Calculated properties

| Compound | Space group | Case | Method | Remark | Highest phonon wavenumber at q = 0 (without LO–TO splitting) [cm⁻¹] | measured |
|---|---|---|---|---|---|---|
| ordered Sn<sub>0.125</sub>Si<sub>0.375</sub>Ge<sub>0.5</sub> | Pmm2 | - | GFN1-xTB (tight binding) | without LO-TO splitting | 343 | - |
| Hf<sub>3</sub>PtS<sub>8</sub> | R-3m | - | PBE | without LO-TO splitting | 329 | - |
| Ba<sub>2</sub>Ag<sub>2</sub>PAs | P-6m2 | - | SevenNet-0 (machine-learned potential) | without LO-TO splitting | 166 | - |
| hexagonal CdSe | - | - | PW91 | without LO-TO splitting | 175 | - |
| LuGaO<sub>3</sub> | P6<sub>3</sub>/mmc | -1.2% strain applied along the [1-100] axis | PBEsol | without LO-TO splitting | 698 | - |
| CoBr<sub>2</sub> | - | 2D sheet | PBE | not the ground state; doubtful; without LO-TO splitting | 243 | - |
| B1 ZrN | - | - | LDA | without LO-TO splitting | 515 | - |
| HfN | P63/mmc | - | PET-MAD-S 1.6 (machine-learned potential) | without LO-TO splitting | 631 | - |
| Ba2TiSnO6 | Fm-3m | -1.2% biaxial strain in the (001) plane | rigid-ion Morse (force field) | without LO-TO splitting | 816 | - |
| PbHf3C2Ge2 | Cmm2 | - | PET-MAD-S 1.6 (machine-learned potential) | without LO-TO splitting | 766 | - |
| ordered Sn<sub>0.25</sub>Si<sub>0.75</sub>C | P-43m | at 8 gigapascals | PBEsol | without LO-TO splitting | 814 | - |
| Ni<sub>3</sub>CoB<sub>4</sub> | Pm | - | PET-OMat-S (machine-learned potential) | without LO-TO splitting | 755 | - |
| Ca<sub>2</sub>ZrTiO<sub>6</sub> | Amm2 | - | PBEsol | without LO-TO splitting | 800 | - |
| galena (PbS) | - | - | PBEsol | without LO-TO splitting | 75 | highest zone-centre phonon = 65 cm⁻¹ (at 300 K) |
| BaPtIn | P-6m2 | - | PET-MAD-S 1.6 (machine-learned potential) | without LO-TO splitting | 158 | - |
| CsRbSnI<sub>6</sub> | F-43m | - | optB88-vdW | without LO-TO splitting | 153 | - |
| AlPS<sub>2</sub>Te<sub>2</sub> | C2 | +1.5% (001) biaxial strain | PBE+D3(BJ) | without LO-TO splitting | 512 | - |
| wurtzite GaN | P6<sub>3</sub>mc | -1.2% strain applied along the [1-100] axis | PBEsol | without LO-TO splitting | 681 | unstrained GaN (P63mc): highest zone-centre phonon = 692 cm⁻¹ (300 K, inelastic x-ray scattering) |
| Mg<sub>2</sub>ZnAs<sub>2</sub> | I4/mmm | - | PBEsol | without LO-TO splitting | 327 | - |
| L10 NiFe | P4/mmm | at 6 gigapascals | PET-OMat-S (machine-learned potential) | without LO-TO splitting | 315 | - |
| Au<sub>3</sub>Pb | Fm-3m | - | r2SCAN | without LO-TO splitting | 88 | - |
| ScGa<sub>2</sub>AlO<sub>6</sub> | R3 | -1.5% (0001) biaxial strain | PBEsol | without LO-TO splitting | 693 | - |
| ordered InAs<sub>0.25</sub>Sb<sub>0.75</sub> | Amm2 | - | PET-OMAD-S (machine-learned potential) | without LO-TO splitting | 195 | - |
| Cr<sub>6</sub>SiAs | Pm-3 | - | MACE-MPA-0 (machine-learned potential) | without LO-TO splitting | 322 | - |